DFT results

Task: estimate the GGA-PBE result for HfTaC2 (hafnium tantalum carbide) (R-3m).
Answer: atomic volume 11.8 Å3/atom

Task: estimate the GGA-PBE result for TiNbC2 (P-6m2).
Answer: a-axis lattice constant 3.050 Å, c-axis length 5.584 Å, density 6.083 g/cm3 and average distance from each atom to its closest neighbor 2.240 Å

Task: estimate the DFT-LDA result for a 2D sheet of GeSc2Te4 (isotropic in-plane strain of -2.4%) (remark: doubtful).
Answer: E_vac − E_F 5.14 eV

Task: estimate the r2SCAN meta-GGA result for NiAs-type CrSb (P63/mmc).
Answer: net magnetic moment μ 1.54 μB per atom

Q: What does GGA-PBEsol give for Zn4SSe3 (R3m)?
A: The calculated minimum direct energy gap is 1.286 eV.

Q: What does GGA-PBEsol give for intermetallic MnFeNi2 (P4/mmm) (under biaxial strain of -1% in the (001) plane)?
A: The a-axis lattice constant is 3.467 Å, the c-axis length is 3.571 Å, the density is 8.829 g/cm3, the average distance from each atom to its closest neighbor is 2.451 Å, the shortest Mn–neighbor distance in the first coordination shell is 2.451 Å and the longest Mn–neighbour distance in the first coordination sphere is 2.488 Å.

Q: What does GGA-PBE give for Sn2GeS3 (P-3m1)?
A: The atomic volume is 23.3 Å3/atom.

Q: What does DFT-LDA give for ordered Mg0.8Zn0.2O (Immm) (in the unit cell of Mg4CdO5)?
A: The average electron effective mass is 0.32 m0.

Task: estimate the GGA-PBE result for Li2MnNbO4 (lithium manganese niobium oxide) (Imma) (under biaxial strain of +1.5% in the (010) plane).
Answer: longest O–neighbour distance in the first coordination sphere 2.296 Å and strain perpendicular to the (010) plane -1.012 %

Task: estimate the r2SCAN meta-GGA result for CoNi2B3 (cobalt nickel boride) (Amm2) (remark: doubtful: it includes the strain energy of another functional's geometry).
Answer: E_f -0.25 eV/atom

Q: What does GGA-PBEsol give for CuRhAl2 (P4/mmm)?
A: The density of states N(E) averaged over approximately E_F ± 0.2 eV is 0.367 states/eV per atom, the Fermi-surface average of v_F is 6.864 10⁵ m/s, the directionally averaged bare plasma frequency is 6.472 eV, the Drude ħω_p (ab-plane component) is 7.015 eV, the ħω_p,c is 5.218 eV and the orientation-averaged ρλ product is 9.379 10⁻¹⁶ Ω m².

Task: estimate the PBE+U result for EuRhIn (Pnma).
Answer: a-axis lattice constant 7.586 Å, b-axis lattice constant 4.384 Å and c-axis length 8.550 Å
When it is measured, a = 7.444 Å (X-ray diffraction, on the paper's own axes).

Q: What does vdW-DF-cx give for ordered W0.5Mo0.5 (Cmme) (at 12 GPa) (remark: without LO-TO splitting)?
A: The highest phonon wavenumber at q = 0 (without LO–TO splitting) is 279 cm^-1.

Q: What does MACE-MPA-0+D3(BJ) (machine-learned potential) give for ordered Ga0.625Al0.375Se (P3m1) (under biaxial strain of +3% in the (0001) plane)?
A: The E_strain is 13.26 meV per atom and the mean in-plane normal stress in the tension-positive convention is 2.731 GPa.

Task: estimate the GGA-PBEsol result for intermetallic TiRu2In (P4/mmm).
Answer: density 10.00 g/cm3, average distance from each atom to its closest neighbor 2.667 Å, a-axis lattice constant 3.093 Å, c-axis length 6.330 Å and average nearest-neighbor distance at the 8-coordinate In site 2.771 Å

Q: What does DFT-LDA give for GaAl2P3 (gallium aluminum phosphide) (P3m1)?
A: The lowest Γ-point phonon frequency excluding acoustic modes (imaginary reported as negative) is 81.25 cm^-1 and the mean electronic dielectric constant ε_∞ is 9.074.

Task: estimate the GGA-PBEsol result for Cd2ZnTe3 (cadmium zinc telluride) (Imm2) (under biaxial strain of -3% in the (010) plane) (remark: without LO-TO splitting).
Answer: highest phonon wavenumber at q = 0 (without LO–TO splitting) 185 cm^-1

Task: estimate the GGA-PBE result for Ga3N2Bi (I-4m2).
Answer: density 7.018 g/cm3, average distance from each atom to its closest neighbor 2.183 Å, a-axis lattice constant 3.232 Å, c-axis length 20.22 Å and average nearest-neighbor distance at the 4-coordinate N site 1.986 Å

Task: estimate the PET-OMAD-S (machine-learned potential) result for YSc2InN4 (Pmm2).
Answer: bulk modulus B 180 GPa

Q: What does EAM (force field) give for intermetallic Co6AgNi (P-6m2)?
A: The VRH shear modulus G is 54.63 GPa, the modulus of elasticity (Hill average) is 147.6 GPa, the elastic stiffness constant C11 is 226.2 GPa, the elastic stiffness constant C12 is 137.8 GPa, the elastic stiffness constant C13 is 114.8 GPa and the elastic stiffness constant C33 is 296.9 GPa.

Q: What does PET-OMAD-S (machine-learned potential) give for intermetallic PtCu4Al2 (R3m) (-0.8% [0001] uniaxial strain)?
A: The atomic volume is 13.1 Å3/atom.

Q: What does GGA-PBEsol give for ordered Ta0.5Nb0.5N (C2/m) (biaxially strained by +3% in the (001) plane, cell otherwise fixed)?
A: The density of states N(E) averaged over approximately E_F ± 0.2 eV is 0.200 states/eV per atom, the E_strain is 44.31 meV per atom and the mean in-plane normal stress in the tension-positive convention is 21.64 GPa.

Task: estimate the SevenNet-0 (machine-learned potential) result for Ag3Cu4Al5 (Cmm2).
Answer: E_f -0.11 eV/atom

Task: estimate the rSCAN result for YCuCoP2 (yttrium copper cobalt phosphide) (I-4m2) (-1.5% [001] uniaxial strain).
Answer: density of states N(E) averaged over approximately E_F ± 0.2 eV 0.327 states/eV per atom